DFT results

Experiment gives unstrained YBi2O4Cl (P4/mmm) a volume of 16.46 Å³/atom (diffraction). With DFT (PBEsol), we obtain for YBi₂O₄Cl in P4/mmm (+1.5% [001] uniaxial strain) a volume of 16.7 Å³ per atom.
With DFT (r2SCAN), we obtain for Zr₂AlC MAX phase a formation energy of -0.78 eV per atom.
With DFT (PBEsol), we obtain for GeSiCSn in Pmm2 (at 15 GPa) a calculated band gap of 0.00 eV.
As measured, unstrained MoP (P-6m2) has a volume of 14.35 Å³/atom (diffraction). With DFT (PBEsol), we obtain for WC-type MoP (-2% isotropic strain within the (0001) plane) a volume of 13.8 Å³ per atom.
With DFT (PBEsol), we obtain for ordered Hf₀.₅Zr₀.₅Se₂ in Cmmm (P = 4 GPa) a volume of 24.4 Å³ per atom.
Calculations on a sheet of Sb2S3 (+1.5% biaxial strain in its plane) with PBE0@PBE yield a calculated smallest direct gap of 2.601 eV.
Calculations on WMoP₃Sb in Cm with PET-MAD-S 1.6 (machine-learned potential) (remark: without LO-TO splitting) yield a highest zone-center phonon frequency of 434 cm⁻¹.
With DFT (PBEsol), we obtain for ordered Cd₀.₅Hg₀.₅Te in P3m1 (+0.5% [112̄0] uniaxial strain) a lattice constant a of 4.589 Å, a lattice constant c of 7.518 Å, a density of 6.854 g/cm³, a mean distance to the nearest neighbour of 2.814 Å, a shortest distance from Te to its first shell of neighbours of 2.811 Å and a longest distance from Te to its first shell of neighbours of 2.824 Å.
In experiments on GaP (phase not stated) at ambient pressure, the band gap is 2.26 eV (near room temperature). Calculations on GaP in R-3m (at 12 GPa) with GW (G0W0 from PBE) yield a calculated band gap of 1.10 eV.
Calculations on SbInSe₂Te in R3m with SevenNet-l3i5+D3(BJ) (machine-learned potential) yield a volume of 26.7 Å³ per atom.
With CHGNet 0.3.0 (machine-learned potential), we obtain for cinnabar-type CdTe in P3121 (+3% biaxial strain in the (10-10) plane, other dimensions held) an energy relative to the unstrained cell of 16.43 meV/atom and a mean in-plane stress, positive in tension of 2.483 GPa.
With PBE0, we obtain for Ga₃B₂N₅ in I4̄m2 (under +1.5% shear between [001] and [110]) a calculated band gap of 5.02 eV.
Calculations on rock-salt ZrN in Fm3̄m with PBE+D2 (remark: without LO-TO splitting) yield a highest zone-center phonon frequency of 475 cm⁻¹.
Calculations on Fe₂CoNi in Pmmm with DFT (PBEsol) yield a density of states within about 0.2 eV of the Fermi level of 1.067 states/eV per atom, a mean Fermi velocity of 2.872 10⁵ m/s, a spin polarisation near the Fermi level of -41.04 % and a largest spin moment on one atom of 2.487 μB.
With DFT (PBEsol), we obtain for RbMnTe2 in I-4m2 (-1.5% biaxial strain in the (001) plane) a strain normal to the (001) plane of 2.784 %.
With PET-OMat-S (machine-learned potential), we obtain for AuPO2 in R-3m a shear modulus (Hill average) of 29.01 GPa, a Young's modulus (Hill average) of 80.12 GPa, an elastic constant C11 of 131.2 GPa, an elastic constant C12 of 68.21 GPa, an elastic constant C13 of 113.9 GPa and an elastic constant C33 of 278.3 GPa.
With DFT-LDA, we obtain for TiCoNiSi₆ in P3m1 (P = 2.5 GPa) a density of states within about 0.2 eV of the Fermi level of 0.263 states/eV per atom.
Calculations on Sc₂BiFeO₆ in Cm (-1% isotropic strain within the (001) plane) with DFT (PBE) yield a net magnetic moment of 0.50 μB per atom.
With LAK, we obtain for Sr2HfSnO6 in P4/mmm a calculated smallest direct gap of 4.578 eV.
With MACE-MPA-0 (machine-learned potential), we obtain for AuInV₄Se₈ in F4̄3m a formation energy of -0.58 eV per atom.
Calculations on ordered Sn₀.₅Ge₀.₂₅Si₀.₂₅ in R3m (-3% [0001] uniaxial strain) with PET-OMAD-S (machine-learned potential) yield an energy relative to the unstrained cell of 5.610 meV/atom and a uniaxial stress, positive in tension of -2.215 GPa.
With SevenNet-l3i5 (machine-learned potential), we obtain for Cu₃InAlO₆ in R3m a shear modulus (Hill average) of 18.36 GPa, a Young's modulus (Hill average) of 52.92 GPa, an elastic constant C11 of 185.3 GPa, an elastic constant C12 of 128.1 GPa, an elastic constant C13 of 129.9 GPa and an elastic constant C33 of 202.2 GPa.
Calculations on Y₂ScInN₄ in Pmmm (under +6.75% shear between [100] and [010]) with DFT (PBE) yield a mean distance to the nearest neighbour of 2.357 Å, a shortest distance from In to its first shell of neighbours of 2.379 Å and a longest distance from In to its first shell of neighbours of 2.472 Å.
With SevenNet-0 (machine-learned potential), we obtain for MnFePd₃Ni₃ in P4̄m2 a volume of 13.1 Å³ per atom.